Within DFT (PBE), Mg3SeTe2 (P3m1) is found to have a formation energy from the elements of -0.98 eV/atom. In experiments on NbLiO3 (R-3c), a = 5.138, c = 13.499 Å (diffraction). In experiments on NbLiO3 (R3c), the density is 4.7 g/cm³ (single crystal, Li-deficient). Within DFT (PBE), paraelectric NbLiO3 is found to have a lattice parameter a of 5.221 angstrom, a unit cell dimension c of 13.79 angstrom, a calculated density of 4.524 g/cm3 and a mean NN distance of 1.987 angstrom. Experiment gives unstrained MnSe (P63mc) a volume of 24.70 Å³/atom (diffraction). MnSe (Cmc21) (+1% uniaxial strain along [010]) was studied in MACE-MPA-0+D3(BJ) (machine-learned potential), where its average volume per atom equals 25.4 Å3/atom. Ni6Co3Fe2Mn (Pmm2, #25) was studied in DFT (PBEsol), where its magnetic moment per atom equals 1.37 Bohr magnetons per atom. W3MoO12 (P4mm) was studied in DFT (PBEsol), where its lattice parameter a equals 7.494 angstrom, its unit cell dimension c equals 3.961 angstrom, its calculated density equals 6.267 g/cm3, its mean NN distance equals 1.814 angstrom and its distance from Mo to its farthest first-shell neighbor equals 1.891 angstrom. In experiments on SiC (P63mc), the band gap is 2.86 eV (8H, indirect, exciton gap). 8H-SiC (P6_3mc, #186) was studied in HSE06@PBE, where its calculated E_gap equals 2.71 eV. SnSiO4 (P2) (-1% biaxial strain in the (001) plane) was studied in GLLB-SC, where its calculated minimum vertical band gap equals 5.549 eV. Within PET-OMat-S (machine-learned potential), FeMnO3 (R3c, #161) (pressurized to 6 GPa) is found to have an average volume per atom of 10.3 Å3/atom. Within DFT (PBEsol), TiZrCa2O6 (P4/mmm, #123) (using the Pb2ZrTiO6 cell parameters) is found to have an electron effective mass m* of 0.61 m₀. CuO (P4_2/mmc, #131) (shear strain of +4.5% between the [110] and [001] directions) was studied in MACE-MPA-0 (machine-learned potential), where its minimum optical phonon frequency ω_min at the Γ point (imaginary modes negative) equals 141.3 1/cm. Within DFT (PBEsol), PtNi6Al (P4/mmm) is found to have a magnetic moment per atom of 0.27 Bohr magnetons per atom. GeSiC2 (P63mc) was studied in DFT (PBE), where its calculated density equals 4.571 g/cm3, its mean NN distance equals 1.915 angstrom, its lattice parameter a equals 3.173 angstrom, its unit cell dimension c equals 10.39 angstrom and its mean bond length between the Ge site and its 4 nearest neighbours equals 1.974 angstrom. Within PET-OMat-S (machine-learned potential), Al3SbAs2 (Imm2, #44) is found to have a Debye temperature from elastic constants of 342.6 K. VZrH3 (Cmcm, #63) was studied in MACE-MPA-0 (machine-learned potential) (remark: doubtful: it relaxed to a cell whose proportions differ from the given one's by over 8%), where its bulk modulus B equals 141 GPa. Cs2ScTlCl6 (Fm-3m) was studied in DFT (PBE), where its calculated E_gap equals 3.29 eV. As measured, CrSi (P213) has a volume of 12.33 Å³/atom (diffraction). FeSi-type CrSi was studied in DFT (PBEsol), where its average volume per atom equals 11.8 Å3/atom.